[GGA-PBEsol] tetragonal Ca₂SiTe₄ (I4̄2m, #121) (remark: without LO-TO splitting): highest Γ-point phonon frequency = 364 1/cm
[PET-OMat-S+D3(BJ) (machine-learned potential)] delafossite CuGaO2 (R-3m) (remark: without LO-TO splitting): highest Γ-point phonon frequency = 695 1/cm; vs experiment: highest zone-centre phonon 729 cm⁻¹ (rhombohedral delafossite, Raman spectroscopy)
[PET-OMAD-S (machine-learned potential)] orthorhombic Cd₂MgSeTe₂ (Imm2, #44): wavenumber of the lowest-lying optical phonon at the Brillouin zone centre (negative if imaginary) = 34.23 1/cm, average lattice thermal conductivity at 300 K = 3.672 W/mK, directionally averaged lattice thermal conductivity at 300 K without isotope scattering = 3.732 W/mK
[HSE06 hybrid DFT] tetragonal ZrAgZnIn (P4mm, #99): wavenumber of the lowest-lying optical phonon at the Brillouin zone centre (negative if imaginary) = 83.03 1/cm
[GGA-PBEsol] rhombohedral ordered Sr₀.₅Ca₁.₅Rh₃Mg (R3m, #160): incompressibility = 97 GPa
[GGA-PBEsol] orthorhombic TiGe₃O₈ (C222, #21): arithmetic mean of the Voigt and Reuss shear moduli = 77.52 GPa, isotropic Young's modulus in the Voigt–Reuss–Hill (VRH) scheme = 203.9 GPa, highest phonon frequency at q = 0 for the cell used in the calculation = 808.1 1/cm, energy of mixing ΔE_mix (reference states: TiO₂ and GeO₂, both in space group I41/amd) = 13.43 meV atom⁻¹, Poisson's ratio (Hill) = 0.315, polycrystalline longitudinal sound velocity = 7.539 km/s
[MACE-MPA-0 (machine-learned potential)] orthorhombic Mo₃Cu (Immm, #71): arithmetic mean of the Voigt and Reuss shear moduli = 56.64 GPa, isotropic Young's modulus in the Voigt–Reuss–Hill (VRH) scheme = 155.6 GPa, Poisson's ratio (Hill) = 0.374, polycrystalline longitudinal sound velocity = 5.364 km/s, vt (polycrystal) = 2.408 km/s, Debye temperature derived from elastic moduli = 328.4 K
[PET-OMAD-S (machine-learned potential)] LiHfCu4 (F-43m) (remark: without LO-TO splitting): highest Γ-point phonon frequency = 361 1/cm
[DD-r²SCANH] rhombohedral MgTe (R3̄m, #166), under biaxial strain of -0.5% in the (0001) plane: calculated Eg^dir = 3.685 eV; vs experiment: unstrained MgTe (F-43m): band gap 3.6 eV
[SOGGA] orthorhombic Ra₄TeSeF₄ (Cmmm, #65): vt (polycrystal) = 1.620 km/s, Debye temperature derived from elastic moduli = 180.4 K
[r2SCAN meta-GGA] rhombohedral NaLiSe (R3̄m, #166): conduction-band effective mass = 0.28 m_0
[DFT-LDA] rhombohedral Ti₃N₄ (R3̄m, #166): arithmetic mean of the Voigt and Reuss shear moduli = 86.37 GPa, isotropic Young's modulus in the Voigt–Reuss–Hill (VRH) scheme = 232.2 GPa, C11 = 420.0 GPa, C12 = 220.6 GPa, C13 = 162.3 GPa, C33 = 337.0 GPa
[PET-OMat-S (machine-learned potential)] Ga5P4As (R3m): wavenumber of the lowest-lying optical phonon at the Brillouin zone centre (negative if imaginary) = 50.93 1/cm, average lattice thermal conductivity at 300 K = 35.59 W/mK, in-plane (⊥ c) lattice thermal conductivity at 300 K = 40.55 W/mK, κL,c(300 K) = 25.68 W/mK, directionally averaged lattice thermal conductivity at 300 K without isotope scattering = 36.92 W/mK
[DFT-LDA] monoclinic CdSbI (P2₁/m, #11): enthalpy of formation = -0.41 eV/atom
[r²SCAN+D3(BJ)] orthorhombic RbBeBr₂Cl (Cmc2₁, #36) (remark: doubtful: it includes the strain energy of another functional's geometry): enthalpy of formation = -1.79 eV/atom
[MACE-MPA-0 (machine-learned potential)] rhombohedral LaYBi₂ (R3̄m, #166), under biaxial strain of -1% in the (101̄0) plane: strain energy per atom = 1.860 meV atom⁻¹, mean in-plane stress σ∥ (positive = tensile) = -0.871 GPa
[PET-MAD-S 1.6+D3(BJ) (machine-learned potential)] orthorhombic BiSF (Pnma, #62): enthalpy of formation = -1.49 eV/atom
[GGA-PBEsol] α-Li₂O, uniaxially strained by +1% along [001] (remark: without LO-TO splitting): highest Γ-point phonon frequency = 540 1/cm; vs experiment: unstrained Li2O (antifluorite, Fm-3m): highest zone-centre phonon 520 cm⁻¹ (powder, Raman spectroscopy)
[HSE06 hybrid DFT] Ir3CuAl4 (P4/mmm): enthalpy of formation = -0.93 eV/atom
[GGA-PBEsol] tetragonal LaTa₂Ge₂ (I4/mmm, #139): incompressibility = 131 GPa
[HSE06 hybrid DFT] tetragonal MgHfPt₄Zn₂ (P4/mmm, #123), in the unit cell of MgHfRh₄Zn₂: calculated band gap = 0.00 eV
[HSE06+D3(BJ)] trigonal K₂ThBr₆ (P3̄1m, #162): C44 = 3.09 GPa, highest phonon frequency at q = 0 for the cell used in the calculation = 180.9 1/cm, Poisson's ratio (Hill) = 0.336
[GGA-PBEsol] cubic MgZr₃C (Pm3̄m, #221): enthalpy of formation = -0.38 eV/atom
[r2SCAN meta-GGA] tetragonal MoNi (P4/mmm, #123), in the unit cell of MoIr (remark: doubtful): magnetization M = 0.46 Bohr magnetons per atom
[SevenNet-0 (machine-learned potential)] tetragonal CoIrPt₈ (P4/m, #83): volume = 15.2 Å³/atom
[r2SCAN meta-GGA] orthorhombic La₂Al₃C (Imm2, #44): electronic density of states near the Fermi level (within about 0.2 eV) = 0.437 states/eV per atom
[GGA-PBEsol] cubic ScNi (Pm3̄m, #221) (remark: without LO-TO splitting): highest Γ-point phonon frequency = 199 1/cm
[HLE16] orthorhombic GeSi₅C₆ (C222, #21), in the unit cell of SnSi₅C₆: calculated Eg^dir = 2.261 eV
[MS0] SrInAlGe2 (P3m1): calculated band gap = 0.00 eV
[HSE06 hybrid DFT] tetragonal ordered Mg₀.₂Cd₀.₈Te (I4̄m2, #119), under biaxial strain of -1% in the (001) plane: volume = 34.8 Å³/atom
[r2SCAN meta-GGA] chalcopyrite ZnSnN₂ (I4̄2d, #122), under biaxial strain of -0.5% in the (001) plane: volume = 13.4 Å³/atom
[HSE06 hybrid DFT] Zr4Ga3Si5 (Cm): enthalpy of formation = -0.64 eV/atom